Calculated properties

We ran TPSS on a (100)-oriented surface of hafnium titanate (HfTiO4) [Pmn2_1] (3.9 Å film) and found that its E_vac − E_VBM is 7.61 eV.
We ran DFT (PBE) on the (010) surface of AsSbSTe2 [C2/m] (6.1 Å film) and found that its E_vac − E_VBM is 4.75 eV.
When the (110) rock-salt lead telluride surface (9.3 Å film) is calculated with revPBE, the E_vac − E_VBM is 4.70 eV. Measurements on PbTe (Fm-3m) find an ionisation energy of 5 eV (photoemission threshold).
We ran LAK on the (10-10) 2H-aluminum phosphide surface (6.7 Å film) and found that its E_vac − E_VBM is 6.14 eV.
When a sheet of Sb3AsN4 is calculated with DFT (PBE) (remark: doubtful), the E_vac − E_VBM is 4.76 eV.
We ran DFT (PBE) on the (11-20) surface of InAlN2 [P3m1] (5.0 Å film) and found that its E_vac − E_VBM is 5.09 eV.
When the (11-20) ferroelectric lithium tantalate surface (5.1 Å film) is calculated with DFT (PBE), the E_vac − E_VBM is 6.26 eV.
When the (11-20) InGa2AlSb4 surface [R3m] (11.0 Å film) is calculated with HSE06 hybrid DFT, the E_vac − E_VBM is 4.96 eV.
When the (11-20) surface of TiSiC2 [R3m] (7.9 Å film) is calculated with DFT (PBEsol), the E_vac − E_VBM is 4.30 eV.
When the (11-20) Mg2Zn3S5 surface [R3m] (7.7 Å film) is calculated with WC, the E_vac − E_VBM is 6.21 eV.
When the (100) matlockite-type BaFI surface [P4/nmm] (11.5 Å film) is calculated with PBE+D3(BJ), the E_vac − E_VBM is 5.12 eV.
When a neutral Te-on-Se antisite defect in a sheet of SbInSeTe2 (35-atom cell) is calculated with DFT-LDA (remark: doubtful), the E_vac − E_VBM is 4.98 eV.
We ran DFT (PBE) on the (001) surface of diamond-cubic Ge [Fd-3m] (17.3 Å film, hydrogen-capped) and found that its E_vac − E_VBM is 4.51 eV.
We ran DFT (PBE) on the (11-20) surface of Al3PAs2 [P3m1] (4.0 Å film) and found that its E_vac − E_VBM is 5.76 eV.
We ran r2SCAN meta-GGA on a (001)-oriented surface of tin ditelluride (SnTe2) [Pa-3] (7.5 Å film) and found that its E_vac − E_VBM is 4.42 eV.
When the (110) surface of zinc-blende GaP [F-43m] (9.6 Å film) is calculated with r2SCAN meta-GGA, the E_vac − E_VBM is 5.60 eV. When it is measured, the ionisation energy is 6.01 eV ((110) face).
We ran HSE06 hybrid DFT on a 2D sheet of MnNiCl4 and found that its E_vac − E_VBM is 7.52 eV.
When the (101) Hf2N2O surface [I4/mmm] (11.2 Å film) is calculated with WC, the E_vac − E_VBM is 5.12 eV.
When the (010) MgZn3O4 surface [Amm2] (11.9 Å film) is calculated with DFT (PBE), the E_vac − E_VBM is 5.89 eV.
When a 2D sheet of SnZrS4 is calculated with HSE06 hybrid DFT, the E_vac − E_VBM is 7.17 eV.
We ran DFT (PBE) on a (010)-oriented slab of ScInN2 (about 9 Å thick, with Ga for the outermost Sc) and found that its E_vac − E_VBM is 4.61 eV.
When the (11-20) ScY2AlO6 surface [P-6m2] (7.1 Å film) is calculated with r2SCAN+D3(BJ), the E_vac − E_VBM is 5.31 eV.
We ran DFT (PBE) on a (100)-oriented surface of rutile (titanium dioxide) (6.9 Å film) and found that its E_vac − E_VBM is 7.77 eV. Experiment gives TiO2 (P42/mnm) an ionisation energy of 7.67 eV (single crystal, (110) face, UPS work function plus XPS valence-band edge).
We ran DFT (PBE) on the (100) surface of YLuV2O8 [I-4m2] (3.6 Å film) and found that its E_vac − E_VBM is 7.02 eV.